Computed values

PtS in P42/m, -0.75% biaxial strain in the (001) plane
functional: HISS+SOC
calculated band gap E_g: 1.91 eV
experiment: PtS (tetragonal, B17, P42/mmc): band gap 0.64 eV (polycrystal, thermal gap, p-type)

Al6BGaN8 in P-4m2
functional: DFT-PBEsol
calculated smallest valence-to-conduction band gap at the same k-point: 3.102 eV

alpha-Bi2O5Se, -0.8% equibiaxial strain in (100)
functional: PET-OMat-S+D3(BJ) (machine-learned potential)
cell volume per atom: 15.9 Å³ per atom
experiment: unstrained Bi2O5Se (Aem2): volume 15.91 Å³/atom (293 K, diffraction)

AlGaTe3 in Cc
functional: DFT-r2SCAN
remark: without LO-TO splitting
highest-frequency Γ mode without LO–TO splitting: 338 cm-1

BaNa2O4Pt in I-4m2
functional: DFT-PBEsol
remark: without LO-TO splitting
highest-frequency Γ mode without LO–TO splitting: 693 cm-1

Mg2YRu2 in I4/mmm
functional: DFT-HSE06
C44: 36.92 GPa
largest on-site spin moment: 1.206 μ_B

CuGaHg2Se4 in I-4
functional: DFT-PBEsol
ΔH_f: -0.33 eV per atom

MgRb2Se4Th in P2/m
functional: PET-OMat-S (machine-learned potential)
B_0: 33 GPa

Al3VZr2 in R-3m, uniaxial strain ε = +1.2% along [0001]
functional: PBEsol+DMFT
largest long-lived d-shell local moment in the paramagnetic state: 0.966 μ_B
largest unscreened (instantaneous) d-shell local moment: 2.157 μ_B
quasiparticle mass enhancement 1/Z: 1.469

Ga2InP3 in I-4m2, +2.4% equibiaxial strain in (001)
functional: DFT-r2SCAN
out-of-plane strain ε_⊥ for the (001) orientation: -2.268 %

La2O6TiZn in R-3
functional: DFT-r2SCAN
cell volume per atom: 12.3 Å³ per atom
experiment: La2O6TiZn (P21/c): volume 12.33 Å³/atom (diffraction)

AtBr3Cl3Fr3I2 in Cm
functional: PET-MAD-S 1.6 (machine-learned potential)
polycrystalline transverse sound velocity: 1.328 km s⁻¹
θ_D from elastic constants: 130.1 K

FeS in P4/nmm
functional: r²SCAN+D3(BJ)
DOS within ~0.4 eV of E_F: 0.576 states/eV per atom

Bi2SbS in R-3m
functional: DFT-HSE06
ΔH_f: 0.02 eV per atom

In2GaAlP4 in Pm, -2% uniaxial strain along [010]
functional: GFN1-xTB (tight binding)
lowest zone-centre optic mode frequency (negative when imaginary): 42.85 cm-1

ScGa2AlN4 in Pmm2
functional: DFT-r2SCAN
a-axis lattice constant: 3.220 Å
unit-cell parameter b: 6.535 Å
c: 4.503 Å
theoretical density: 4.686 g/cm³
average distance from each atom to its closest neighbor: 1.937 Å